Computed values

Sr₂H₃I (P-3m1, trigonal), under uniaxial strain of +1% in the [1-100] direction by DFT (PBE) -> static dielectric constant 12.9
Ba2ZrTiO6 (Fm-3m) by DFT-LDA -> volume 13.2 Å³ per atom
Ga₄SrBaTe₈ (C2, monoclinic), under uniaxial strain of +1.5% in the [001] direction by HSE06@PBE -> calculated band gap 0.71 eV
Zr3N (P6322) by DFT-LDA -> formation energy -1.25 eV per atom
ReTiSr₂O₆ (Fm-3m, cubic) by r2SCAN meta-GGA -> density of states within about 0.2 eV of the Fermi level 0.274 states/eV per atom, spin polarisation near the Fermi level 33.38 %, largest spin moment on one atom 1.611 μB
ZnCdSSe (R3m, rhombohedral), +1% biaxial strain parallel to (0001), zero out-of-plane strain by PBEsol+U -> energy relative to the unstrained cell 1.760 meV/atom, mean in-plane stress, positive in tension 1.245 GPa
Ru8CuAl7 (I4/mmm), +1.5% biaxial strain in the (001) plane by PET-OMat-S (machine-learned potential) -> volume 13.7 Å³ per atom
TiCaO₂S (P4/mmm, tetragonal) by MS2 -> volume 14.8 Å³ per atom
In2AlP2Sb (Imm2) by PET-OMAD-S (machine-learned potential) -> lowest optical phonon at the zone centre (negative if imaginary) 53.50 cm⁻¹
Si₅GeN₈ (Cc, monoclinic), under uniaxial strain of -2.4% in the [100] direction by DFT (PBEsol) -> volume 10.7 Å³ per atom
Tl₂CuSr₂O₆ (Cmce, orthorhombic), under uniaxial strain of -2.4% in the [010] direction by DFT (PBEsol) -> density of states within about 0.4 eV of the Fermi level 0.141 states/eV per atom, energy relative to the unstrained cell 2.709 meV/atom, uniaxial stress, positive in tension -2.444 GPa
A15 V3Sb (Pm-3n) by MS2 (remark: doubtful) -> density of states within about 0.2 eV of the Fermi level 0.443 states/eV per atom
antimony selenide (Sb₂Se₃) (Pnma, orthorhombic), under uniaxial strain of -4.5% in the [001] direction, other dimensions fixed by PBE+D3(BJ) (remark: doubtful: the k-points may have missed a band edge, or a crossing of bands) -> electron effective mass 0.14 electron masses; vs measured: unstrained Sb2Se3 (Pnma): electron mass = 2.2 m_e
NbCu₃S₂Te₂ (Cmm2, orthorhombic) by PET-OMat-S (machine-learned potential) -> lowest optical phonon at the zone centre (negative if imaginary) 38.49 cm⁻¹
B₂NP (P-4m2, tetragonal) by r²SCAN+rVV10 -> volume 8.7 Å³ per atom
Pb₄CdSe₅ (I-4m2, tetragonal) by PET-OMAD-S (machine-learned potential) -> formation energy -0.33 eV per atom
B3 aluminum phosphide, (110) biaxial strain, ε = -1.2% by SevenNet-l3i5+D3(BJ) (machine-learned potential) -> energy relative to the unstrained cell 3.224 meV/atom, mean in-plane stress, positive in tension -2.150 GPa
Fe₃InO₆ (R3, rhombohedral) by DFT (PBEsol) -> hole mass (harmonic mean over directions) 1.846 m_e, largest spin moment on one atom 3.749 μB
AlGaN₂ (P3m1, trigonal) by DFT (PBE) -> lowest optical phonon at the zone centre (negative if imaginary) 116.2 cm⁻¹, mean electronic relative permittivity 5.198, long-wavelength refractive index (mean over directions) 2.280, birefringence (extraordinary less ordinary index) 0.037; vs measured: Al0.5Ga0.5N (alloy, P63mc): electronic permittivity = 4.4 (film, in the basal plane, infrared ellipsometry)
Zn₃Sn₂As₂O₂ (I4/mmm, tetragonal) by r2SCAN meta-GGA (remark: doubtful) -> density of states within about 0.2 eV of the Fermi level 0.039 states/eV per atom
SnCdGe₂O₇ (C2, monoclinic), (001) biaxial strain, ε = -2.4% by MACE-MPA-0+D3(BJ) (machine-learned potential) -> energy relative to the unstrained cell 7.311 meV/atom, mean in-plane stress, positive in tension -3.822 GPa
SnZnS2, sheet, on the lattice of SnZnSe2 by GLLB-SC -> hole mass (harmonic mean over directions) 1.407 m_e
Ni₂GeSi (Pmn2₁, orthorhombic) by DFT (PBE) -> density of states within about 0.2 eV of the Fermi level 0.311 states/eV per atom
MoHfO₅ (I4mm, tetragonal) by CHGNet 0.3.0 (machine-learned potential) -> volume 19.4 Å³ per atom